Simulation summary

Al3Au5CoZr3 [Imm2] by EAM (force field) (remark: doubtful: it relaxed to a cell whose proportions differ from the given one's by over 8%) → V/N 18.7 Å3/atom
Al2In3N3P2 [Cm] by r2SCAN → V/N 16.7 Å3/atom
Bi2Ba2O5 [P21/c] by r2SCAN+D4 → V/N 18.6 Å3/atom
RuRh3 [I4/mmm] by LDA → V/N 13.2 Å3/atom
α-Ga2O3 [R-3c], +4.5% uniaxial strain along [1-100] by PBEsol → V/N 9.9 Å3/atom; vs observed: unstrained Ga2O3 (C2/m): volume = 10.44 Å³/atom (273 K, diffraction)
TiTaMnPt [F-43m] by MACE-MPA-0 (machine-learned potential) → V/N 15.2 Å3/atom
ordered In0.8Al0.2Sb [R3m] by PBEsol → V/N 33.5 Å3/atom
SrPbSSe [P4/mmm] by PBEsol → V/N 27.7 Å3/atom
CuAu-I Ga0.5Al0.5As, pressurized to 2 GPa by SCAN+rVV10 → V/N 22.1 Å3/atom
Al7Cu [P4/mmm] by PBEsol → V/N 15.4 Å3/atom
SnCs2BrCl3I2 [Fmm2] by r2SCAN → V/N 37.8 Å3/atom
In2Zn2MgSe6 [P1], (100)-plane biaxial strain: +1% by HSE06 → V/N 27.1 Å3/atom
BaPt2In2 [I4/mmm] by HSE12 → V/N 24.3 Å3/atom
Nb2TaSb3 [I41md] by mBEEF → V/N 20.4 Å3/atom
InAl4P3Se3 [Pmm2] by r2SCAN → V/N 23.7 Å3/atom
Ag2AuZr [Pmm2] by PET-MAD-S 1.6 (machine-learned potential) (remark: doubtful: it relaxed to a cell whose proportions differ from the given one's by over 8%) → V/N 18.6 Å3/atom